Simulation summary

According to PBEsol, Mg2AsCl (space group R3m) (+3% biaxial strain in the (0001) plane) has a volume of 26 Å³ per atom.
At the PBE+D3 level, CaZn2P2 (space group P-3m1) (+1.5% biaxial strain in the (11-20) plane) shows a volume of 19 Å³ per atom. Measurements on unstrained CaZn2P2 (P-3m1) find a volume of 19.31 Å³/atom (diffraction).
At the LDA level, Pb$_2$YTaF$_{12}$ (space group C222) shows a volume of 14 Å³ per atom.
According to PBE, ordered Sn$_{0.25}$Ge$_{0.25}$Si$_{0.5}$O$_2$ (space group Cmm2) (-3% uniaxial strain along [100]) has a volume of 9 Å³ per atom.
At the TPSS level, SrCuGaP$_2$ (space group I-4m2) shows a volume of 19 Å³ per atom.
At the PBEsol level, diamond-cubic Ge (space group Fd-3m) shows a volume of 23 Å³ per atom. Experiment gives it a volume of 22.64 Å³/atom (298 K, diffraction).
At the PBEsol level, Ta2O5 (space group Cmmm) (+1% uniaxial strain along [010]) shows a volume of 14 Å³ per atom. In the lab, unstrained Ta2O5 (Pmmm) shows a volume of 12.73 Å³/atom (diffraction).
At the PBE level, Ge$_7$C (space group P3m1) shows a volume of 21 Å³ per atom.
At the PBEsol level, Sr2ZrGeS6 (space group P-3m1) (at 4.5 GPa) shows a volume of 21 Å³ per atom.
According to SevenNet-0 (machine-learned potential), rock salt CsF (space group Fm-3m) (at 3 GPa) has a volume of 25 Å³ per atom. As measured, CsF (Fm-3m) at ambient pressure has a volume of 27.11 Å³/atom (diffraction).
At the AM05 level, PbCdSSe (space group P4/mmm) shows a volume of 24 Å³ per atom.
At the PBEsol level, Nd2Li3Ag (space group R-3m) shows a volume of 22 Å³ per atom.
According to GFN1-xTB (tight binding), wurtzite GaAs has a volume of 24 Å³ per atom. When GaAs (F-43m) is measured, the volume is 22.59 Å³/atom (diffraction).
According to PET-OMat-S (machine-learned potential), ordered Ge$_{0.625}$Sn$_{0.375}$ (space group P3m1) (-3% biaxial strain in the (11-20) plane) has a volume of 27 Å³ per atom.
According to SevenNet-0 (machine-learned potential), RuCo$_5$ (space group P2/m) (+0.5% uniaxial strain along [010]) has a volume of 11 Å³ per atom.
At the PET-OMat-S (machine-learned potential) level, C40 TaSi$_2$ (space group P6$_2$22) shows a volume of 15 Å³ per atom. Measurements on it find a volume of 14.47 Å³/atom (diffraction).